DFT results

crystal & symmetry & case & theory & remark & result & experiment \\
\hline
AuGaO$_{2}$ & R$\bar{3}$m & at 15 GPa & MACE-MPA-0 (machine-learned potential) & - & average volume per atom 11.5 Å^3/atom & - \\
ScGa$_{5}$N$_{6}$ & Cm & - & PET-OMAD-S (machine-learned potential) & - & transverse elastic wave velocity in the polycrystal 3.768 km s⁻¹; Debye temperature from elastic wave velocities 549.7 K & - \\
MgCrO$_{2}$ & P4/mmm & - & RPA@r²SCAN & not the ground state & formation energy from the elements -2.24 eV per atom & - \\
La$_{2}$CuSi & Pmm2 & - & r²SCAN & - & formation energy from the elements -0.41 eV per atom & - \\
Pb$_{2}$HgZn$_{3}$O$_{6}$ & P3m1 & - & LDA & - & average volume per atom 14.7 Å^3/atom & - \\
Be$_{2}$HgSSe$_{2}$ & Cmc2$_{1}$ & - & WC & - & average volume per atom 19.2 Å^3/atom & - \\
CaHOBr & P63mc & - & HSEsol+SOC & without LO-TO splitting & maximum zone-center phonon frequency (no LO-TO splitting) 3747 cm⁻¹ & - \\
Mg$_{2}$CdTe$_{3}$ & Cmc2$_{1}$ & - & r²SCAN & - & average volume per atom 34.3 Å^3/atom & - \\
BaRaCaWO$_{6}$ & F$\bar{4}$3m & - & PBEsol & - & isotropic Poisson ratio (VRH) 0.271; longitudinal acoustic velocity (polycrystalline average) 5.272 km s⁻¹; transverse elastic wave velocity in the polycrystal 2.957 km s⁻¹; Debye temperature from elastic wave velocities 398.3 K & - \\
ZrNbCN & P4/mmm & - & HSE06 & - & calculated band-gap energy 0.00 eV & - \\
HfPtSi & P$\bar{6}$2m & - & HSE06 & - & calculated band-gap energy 0.00 eV & - \\
C40 CrSi$_{2}$ & - & - & r²SCAN & - & lowest optical phonon frequency at Γ (imaginary shown as negative) 210.6 cm⁻¹; direction-averaged lattice contribution to the thermal conductivity at 300 K 27.62 W/mK; lattice thermal conductivity κ$_{⊥}$ (normal to c) at 300 K 24.59 W/mK; lattice thermal conductivity in the c direction at 300 K 33.70 W/mK; direction-averaged lattice contribution to the thermal conductivity at 300 K with every element isotopically pure 29.45 W/mK & thermal conductivity = 6.28 W/(m K), thermal conductivity = 10.5 W/(m K) (single crystal, in the basal plane, 300 K, less the electrons' part), thermal conductivity = 14.5 W/(m K) (single crystal, along c, 300 K, less the electrons' part) \\
CuAgBr$_{2}$Cl$_{2}$ & C2 & - & r²SCAN+D3(BJ) & not the ground state; doubtful & average volume per atom 24.9 Å^3/atom & - \\
LiSrAs & P6$_{3}$/mmc & - & SOGGA11 & - & elastic constant C$_{13}$ 20.90 GPa; elastic constant C$_{33}$ 64.99 GPa; elastic constant C$_{44}$ 33.93 GPa; median optical transition energy E$_{med}$ 3.550 eV; isotropic Poisson ratio (VRH) 0.178; longitudinal acoustic velocity (polycrystalline average) 4.793 km s⁻¹ & - \\
CsPbTlCl$_{6}$ & P312 & (11$\bar{2}$0)-plane biaxial strain: +1% & mBEEF & - & ΔE vs. the undeformed cell 0.103 meV atom⁻¹; mean in-plane stress σ$_{∥}$ (positive = tensile) 0.100 GPa & - \\
Zn$_{7}$Se$_{2}$S$_{4}$Te & Cm & - & r²SCAN+D3(BJ)-ATM & - & formation energy from the elements -0.88 eV per atom & - \\